First-principles data

DFT (PBEsol) predicts that monoclinic Ba1 Se4 Sn2 Sr1 (#10) has a calculated electronic band gap of 0.92 eV. HSE06 hybrid DFT predicts that Mo2Ru (Cmme) has a calculated electronic band gap of 0.00 eV. optB86b-vdW predicts that monoclinic lutetium sesquiselenide (Lu$_{2}$Se$_{3}$) (#15) has a calculated electronic band gap of 1.19 eV. DFT (PBEsol) predicts that monoclinic Au1 In2 (#15) has a calculated electronic band gap of 0.00 eV. Experiment gives Au1 In2 (Fm-3m) a band gap of 0 eV (a metal, no gap). r2SCAN meta-GGA predicts that cubic Al1 Hf1 Ir1 Ru1 (#216) (on the lattice of TiRuIrAl) has a calculated electronic band gap of 0.29 eV. HLE17 gives FeCo2Pd (P4mm) a calculated electronic band gap of 0.00 eV. HSEsol+SOC gives brownmillerite barium indium oxide a calculated electronic band gap of 2.17 eV. When it is measured, the optical gap is 2.94 eV (at an unstated temperature, by diffuse reflectance spectroscopy, on a polycrystal). HSE06 hybrid DFT gives tetragonal Cu1 In5 (#123) a calculated electronic band gap of 0.00 eV. LC-ωPBE predicts that FeF4 (Cmmm) (+0.75% uniaxial strain along [100]) (remark: not the ground state) has a calculated electronic band gap of 8.23 eV. HSE06 hybrid DFT gives LiPdP (F-43m) (on the lattice of CuPdP) a calculated electronic band gap of 0.00 eV. HSEsol predicts that cubic C1 Co3 Mg1 (#221) (on the lattice of Co3ZnC) has a calculated electronic band gap of 0.00 eV. AM05 predicts that tetragonal Hf1 N2 S1 Ti1 (#107) (+0.5% biaxial strain in the (001) plane) has a calculated electronic band gap of 0.64 eV.